First-principles data

Task: estimate the HISS result for SrLaAuSTe2 (Cmcm) (ε_biax = -1.6% in the (001) plane).
Answer: theoretical band-gap energy 1.60 eV

Task: estimate the rVV10 result for ordered GeS0.5Te0.5Se (Cm) (in the unit cell of Si2STeSe2).
Answer: min. optical phonon freq. at Γ (imag. as negative) 57.79 1/cm

Q: What does r2SCAN give for LaZrBiO6 (P312)?
A: The heat of formation is -2.62 eV per atom.

Q: What does PET-MAD-S 1.6 (machine-learned potential) give for ordered Ga0.6Al0.4P0.4Sb0.6 (R3m)?
A: The min. optical phonon freq. at Γ (imag. as negative) is 39.37 1/cm.

Task: estimate the r2SCAN result for TaW (Cmme).
Answer: atomic volume 16.9 Å3/atom

Task: estimate the PET-OMat-S (machine-learned potential) result for ordered Hf0.5Zr1.5Pd (P4mm) (remark: without LO-TO splitting).
Answer: highest-frequency Γ mode without LO–TO splitting 206 1/cm

Task: estimate the HSE06 result for Fe2CoGe (P4/mmm) (ε_biax = +1% in the (100) plane).
Answer: electronic density of states near the Fermi level (within about 0.2 eV) 0.272 states/eV per atom, spin polarization near the Fermi level -13.33 %, maximum site-projected spin moment 3.227 μ_B, E_strain 1.416 meV per atom and average in-plane normal stress (+ tensile, − compressive) 1.959 GPa

Q: What does BLYP give for Ag4Au4Ge (I4/mmm) (remark: doubtful)?
A: The electronic density of states near the Fermi level (within about 0.2 eV) is 0.251 states/eV per atom.

Task: estimate the SOGGA result for MgGa2Se4 (P-42m).
Answer: bulk modulus B_0 41 GPa

Q: What does PBEsol give for Ni3Ag2Bi (P-6m2)?
A: The heat of formation is 0.23 eV per atom.

Q: What does PBEsol give for ZrSiC2 (P3m1) (remark: doubtful)?
A: The ε_∞ (isotropic average) is 15.39, the κ_l,avg (300 K) is 38.66 W/m·K, the lattice thermal conductivity perpendicular to the c axis at 300 K is 46.00 W/m·K, the phonon thermal conductivity along the c-axis at 300 K is 23.97 W/m·K, the direction-averaged lattice contribution to the thermal conductivity at 300 K with every element isotopically pure is 41.11 W/m·K and the directionally averaged long-wavelength refractive index is 3.924.

Q: What does HSEsol give for NbW (Fd-3m) (remark: doubtful: it includes the strain energy of another functional's geometry)?
A: The relative energy E_rel (reference: Cmmm structure) is -19.70 meV per atom.

Q: What does r2SCAN give for Sn2Pb3Se6 (C2)?
A: The min. optical phonon freq. at Γ (imag. as negative) is 21.83 1/cm.

Task: estimate the PBEsol result for ZrCuSn (P63mc) (ε_biax = +1% in the (0001) plane) (remark: without LO-TO splitting).
Answer: highest-frequency Γ mode without LO–TO splitting 209 1/cm

Q: What does optB88-vdW give for Pd3Cu (Pmmm)?
A: The electronic density of states near the Fermi level (within about 0.2 eV) is 1.483 states/eV per atom, the mean Fermi velocity ⟨v_F⟩ is 2.247 10⁵ m/s, the intraband plasma frequency ω_p (isotropic average) is 5.048 eV and the direction-averaged ρλ is 6.922 10⁻¹⁶ Ω m².

Task: estimate the r2SCAN result for MgZn2Te3 (Imm2).
Answer: atomic volume 30.3 Å3/atom

Task: estimate the PBEsol result for cubic BaF2 (ε_biax = +1.6% in the (110) plane).
Answer: E_strain 2.953 meV per atom and average in-plane normal stress (+ tensile, − compressive) 1.517 GPa

Task: estimate the AM05 result for Zr4BiAs3Se4 (Cm).
Answer: electronic density of states near the Fermi level (within about 0.4 eV) 0.223 states/eV per atom

Q: What does vdW-DF-C09 give for Mg2NiPd (Fm-3m)?
A: The atomic volume is 14.8 Å3/atom.

Q: What does rev-vdW-DF2 give for CsK2Tl2H5 (C2/m) (remark: doubtful: it includes the strain energy of another functional's geometry)?
A: The heat of formation is 0.02 eV per atom.

Task: estimate the r2SCANh result for AgAuCl4 (C2/c).
Answer: theoretical band-gap energy 1.51 eV

Task: estimate the PBEsol result for Zr2NbCo2 (Immm) ((001) biaxial strain, ε_∥ = +3.6%, ε_⊥ = 0).
Answer: electronic density of states near the Fermi level (within about 0.2 eV) 0.938 states/eV per atom, E_strain 48.90 meV per atom and average in-plane normal stress (+ tensile, − compressive) 12.21 GPa

Q: What does r2SCAN give for NaZnTeH (R-3m)?
A: The min. optical phonon freq. at Γ (imag. as negative) is 40.47 1/cm, the ε_∞ (isotropic average) is 5.365, the directionally averaged long-wavelength refractive index is 2.316 and the extraordinary minus ordinary refractive index is -0.395.

Q: What does PBEsol give for ordered Mg0.5Cd0.25Hg0.25S0.5Se0.5 (Pmm2)?
A: The atomic volume is 25.4 Å3/atom.

Q: What does MS2 give for NaSbSSe (R3m) (in the unit cell of NaIrSSe)?
A: The theoretical smallest direct gap is 0.923 eV.

Q: What does r2SCAN give for Cd2Zn3S3Se2 (R3m)?
A: The electron effective mass is 0.15 mₑ.

Task: estimate the EV93 result for SnZnS2 (R3m).
Answer: reciprocal of the direction-averaged inverse hole effective mass 0.648 mₑ

Q: What does r2SCAN give for ordered Ge0.125Si0.875 (P-43m) (uniaxial strain ∥ [111]: -1.2%)?
A: The E_strain is 1.781 meV per atom and the σ (uniaxial, tension positive) is -2.292 GPa.

Q: What does HSE06 give for ordered Mg0.25Zn0.75S (C2/m)?
A: The theoretical band-gap energy is 1.32 eV.
Experiment gives Mg0.25Zn0.75S (alloy, P63mc) a band gap of 3.95 eV (film, 300 K, optical transmission).

Q: What does PBEsol give for RhPdO2 (R-3m) (remark: doubtful: two programs disagree under PBEsol)?
A: The intraband plasma frequency ω_p (isotropic average) is 3.301 eV and the ρλ along the c-axis is 2057 10⁻¹⁶ Ω m².

Task: estimate the HSE03 result for ordered Hf0.5Ti0.5Nb4 (Cmmm) (ε_biax = +1.5% in the (010) plane) (remark: doubtful).
Answer: E_strain 2.317 meV per atom

Q: What does GLLB-SC give for ZrSi3C4 (P-4m2)?
A: The electron effective mass is 0.40 mₑ.